Y2Si2O7 (space group P21/m) by r²SCAN+rVV10 -> bulk modulus 118 GPa [observed: Y2Si2O7 (γ, P21/c): bulk modulus = 112 GPa (ceramic)]
InAs (space group #58) by r²SCAN+rVV10 -> volume 28.1 Å³/atom [observed: InAs (F-43m): volume = 27.79 Å³/atom (diffraction)]
Ca3TeO6 (space group R-3) by r²SCAN+rVV10 -> density 4.11 g/cm³, energy above competing phases 8 meV/atom, cohesive energy 5.30 eV/atom
ZnInAlO4 (space group Cmcm), (110) surface by HSE06, as a correction to r²SCAN -> electron affinity by HSE06 3.74 eV, ionisation energy by HSE06 7.09 eV